First-principles data

## InF3 [R-3c]
optB86b-vdW results
volume per atom: 14.4 A^3/atom
expt.: volume 15.19 Å³/atom (diffraction)

## In2SrO4 [Pnma]
PBE+D3 results
volume per atom: 13.5 A^3/atom
expt.: volume 13.10 Å³/atom (diffraction)

## jeppeite (Ti6K2O13)
r²SCANh results
volume per atom: 12.6 A^3/atom
expt.: volume 12.73 Å³/atom (diffraction)

## BiSbTeSe2 [R3m]
revPBE results
remark: it relaxed far from the starting structure
volume per atom: 40.3 A^3/atom